| Formula | Symmetry | System | Theory | Remark | Result | experimental value |
|---|---|---|---|---|---|---|
| Ti$_{5}$VC$_{3}$ | P31m | - | HSE | - | average DOS within approximately ±0.2 eV of the Fermi level 0.633 states/eV per atom | - |
| BaCdAl$_{2}$Si | Imm2 | - | GGA-PBEsol | - | lowest zone-center optical phonon frequency (negative if imaginary) 61.68 1/cm; λ$_{ep}$ 0.316; electron mean free path at 300 K 9.242 nm | - |
| MgHgS$_{2}$ | R3m | P = 1 GPa | GGA-PBEsol | without LO-TO splitting | highest phonon wavenumber at q = 0 (without LO–TO splitting) 340 1/cm | - |
| K2AgAuH6 | I4/mmm | - | GGA-PBEsol | - | elastic modulus C$_{33}$ 38.31 GPa; elastic modulus C$_{44}$ 17.71 GPa; highest phonon frequency at q = 0 for the cell used in the calculation 1720 1/cm; alloy formation enthalpy from the I4/mmm parent compounds KAuH$_{3}$ and KAgH$_{3}$ -23.74 meV atom⁻¹; Poisson's ratio from the Hill-averaged bulk and shear moduli 0.199; polycrystalline P-wave velocity 2.987 km s⁻¹ | - |
| L12 PtPd$_{3}$ | Pm$\bar{3}$m | biaxially strained by -1% in the (001) plane | PET-OMat-S (machine-learned potential) | - | lowest zone-center optical phonon frequency (negative if imaginary) 125.0 1/cm | - |
| MgCu2SnTe4 | I-42m | - | r²SCAN+rVV10 | - | atomic volume 30 Å^3/atom | - |
| CuAl$_{7}$ | P4/mmm | - | GGA-PBEsol | - | bulk modulus K 92 GPa | - |
| 1:2 ordered perovskite Ba$_{3}$CaTa$_{2}$O$_{9}$ | - | - | OFR2 | - | formation energy from the elements -3.2 eV atom⁻¹ | - |
| VNb$_{2}$ | I4/mmm | - | HSE | - | lowest zone-center optical phonon frequency (negative if imaginary) 154.4 1/cm | - |
| MgLaCuP$_{2}$ | P3m1 | - | GGA-PBEsol | - | lowest zone-center optical phonon frequency (negative if imaginary) 104.0 1/cm | - |
| CsCdTlCl$_{6}$ | P312 | - | GGA-PBEsol | - | lowest zone-center optical phonon frequency (negative if imaginary) 41.22 1/cm; mean high-frequency relative permittivity 2.987; mean long-wavelength refractive index 1.728 | - |
| Li$_{2}$MgZnAs$_{2}$ | P$\bar{4}$m2 | (1,1) superlattice | PET-OMat-S (machine-learned potential) | - | shear modulus (VRH average) 40.01 GPa; Hill-averaged Young's modulus 95.25 GPa; Poisson's ratio from the Hill-averaged bulk and shear moduli 0.190; polycrystalline P-wave velocity 5.301 km s⁻¹; polycrystalline transverse sound velocity 3.278 km s⁻¹; Θ$_{D}$ (elastic) 404.5 K | - |
| CaPdO$_{3}$ | P6$_{3}$mc | - | LAK | doubtful: it includes the strain energy of another functional's geometry | formation energy from the elements -1.6 eV atom⁻¹ | - |
| Ir$_{2}$Ni | P$\bar{3}$m1 | under uniaxial strain of -2% in the [11$\bar{2}$0] direction | MACE-MPA-0 (machine-learned potential) | - | strain energy per atom 8.415 meV atom⁻¹; stress along the uniaxial loading direction (positive for tension) -10.26 GPa | - |
| In$_{3}$GaPAs$_{3}$ | R3m | - | PET-OMAD-S (machine-learned potential) | - | shear modulus (VRH average) 27.37 GPa; Hill-averaged Young's modulus 71.01 GPa; elastic modulus C$_{11}$ 98.78 GPa; elastic modulus C$_{12}$ 38.92 GPa; elastic modulus C$_{13}$ 34.48 GPa; elastic modulus C$_{33}$ 112.5 GPa | - |
| Zr2Ag3 | I4/mmm | - | GAM | - | formation energy from the elements 0.2 eV atom⁻¹ | - |
| Mg$_{6}$La$_{4}$LiAg | Fmm2 | - | r²SCAN | - | average DOS within approximately ±0.4 eV of the Fermi level 0.756 states/eV per atom | - |
| InAlPAs | Pmm2 | - | GFN1-xTB (tight binding) | - | atomic volume 24 Å^3/atom | - |
| KGaSe$_{2}$ | I4/mcm | - | HSE | - | computed energy gap 3.1 eV | - |
| Ca$_{2}$Cu$_{4}$SeS$_{3}$ | Cm | - | HISS | - | computed direct band gap 2.771 eV | - |
| InHBr$_{2}$ | P6$_{3}$/mmc | - | CAM-B3LYP | - | computed energy gap 3.8 eV | - |
| Cs$_{3}$NaMoWO$_{8}$ | P3m1 | biaxially strained by -0.5% in the (0001) plane | r²SCAN | - | strain energy per atom 0.215 meV atom⁻¹; mean biaxial stress (tension positive) -0.334 GPa | - |
| KCaScF6 | P-6 | - | GGA-PBEsol | - | shear modulus (VRH average) 37.67 GPa; Hill-averaged Young's modulus 98.68 GPa; Poisson's ratio from the Hill-averaged bulk and shear moduli 0.310; polycrystalline P-wave velocity 6.135 km s⁻¹; polycrystalline transverse sound velocity 3.220 km s⁻¹ | - |
| monoclinic LiMnO$_{2}$ | C2/m | - | HSE | not the ground state; without LO-TO splitting | highest phonon wavenumber at q = 0 (without LO–TO splitting) 634 1/cm | LiMnO2 (Pmmn): highest zone-centre phonon = 657 cm⁻¹ (powder, Raman) |
| In$_{5}$P$_{2}$As$_{3}$ | Cm | - | HSE | - | formation energy from the elements -0.3 eV atom⁻¹ | - |
| HfTi$_{4}$Mn | P$\bar{1}$ | - | r²SCAN | - | a-axis length 4.474 Å; length of lattice vector b 5.293 Å; lattice parameter c 5.468 Å; mass density 7.077 g/cm³; ⟨d$_{NN}$⟩ 2.552 Å; mean Hf–neighbor distance (14 nearest neighbors) 3.002 Å | - |
| RuCuGa$_{2}$ | P4/mmm | - | PET-MAD-S 1.6 (machine-learned potential) | - | formation energy from the elements -0.3 eV atom⁻¹ | - |
| SnGeSi | P3m1 | biaxially strained by +1% in the (0001) plane | HSE | - | lowest zone-center optical phonon frequency (negative if imaginary) 49.23 1/cm | - |
| Sc$_{2}$In$_{2}$AlN$_{5}$ | C2/m | - | PET-OMat-S (machine-learned potential) | - | formation energy from the elements -0.8 eV atom⁻¹ | - |
| Ba$_{2}$ZrPbO$_{6}$ | Fm$\bar{3}$m | ε = +1% along [111], all other strain components zero | GGA-PBEsol | - | static dielectric constant ε$_{0}$ 56 | - |
| KB$_{3}$S$_{5}$ | P1 | under uniaxial strain of +2.4% in the [010] direction | G0W0+BSE | - | E$_{B}$ of the lowest-lying direct exciton 1.039 eV; optical gap (lowest bright exciton) 3.749 eV; 589 nm refractive index with excitonic contributions included 2.093 | - |
| CuAlSe$_{2}$ | P4$_{2}$/m | biaxially strained by +1.5% in the (001) plane | SOGGA | - | atomic volume 25 Å^3/atom | unstrained CuAlSe2 (I-42d): volume = 21.54 Å³/atom (diffraction) |